DFT results

[SevenNet-l3i5+D3(BJ) (machine-learned potential)] wurtzite BeO, +3.6% biaxial strain in the (0001) plane: volume = 7 Å³/atom; vs lab value: unstrained BeO (P63mc): volume = 6.90 Å³/atom (diffraction)
[PET-OMat-S (machine-learned potential)] TiZrSi₂ [Pmc2₁]: volume = 16 Å³/atom
[PET-OMat-S (machine-learned potential)] WP₂ [C2/m]: volume = 15 Å³/atom; vs lab value: volume = 14.60 Å³/atom (diffraction)
[RPBE] Al4PAs3 [Pmm2], +1.5% biaxial strain in the (001) plane: volume = 24 Å³/atom
[PBE] CdPbSSe [R3m]: volume = 25 Å³/atom
[PBE+D3(BJ)] Mo₂Sn₂S₇Se [P3m1]: volume = 20 Å³/atom
[PET-OMat-S (machine-learned potential)] perovskite-type NbRbO₃ [Amm2], -1.2% uniaxial strain along [001]: volume = 15 Å³/atom; vs lab value: unstrained NbRbO3 (Amm2): volume = 13.63 Å³/atom (300 K, diffraction)
[WC] InCuTe₂ [I4̄2d]: volume = 30 Å³/atom; vs lab value: volume = 29.33 Å³/atom (diffraction)
[MACE-MPA-0 (machine-learned potential)] ZnMgO₂ [P3m1], P3m1 order with 50% unlike pairs: volume = 12 Å³/atom
[PET-OMat-S (machine-learned potential)] rock-salt SrS [Fm-3m]: volume = 28 Å³/atom; vs lab value: volume = 27.26 Å³/atom (diffraction)
[LDA] HfO₂ [Pca2₁]: volume = 11 Å³/atom; vs lab value: HfO2 (P21/c): volume = 11.53 Å³/atom (diffraction)
[PET-OMat-S (machine-learned potential)] beta-HGaO2 [Pmn21], -1% biaxial strain in the (001) plane: volume = 8 Å³/atom; vs lab value: unstrained HGaO2 (Pnma): volume = 8.21 Å³/atom (303 K, diffraction)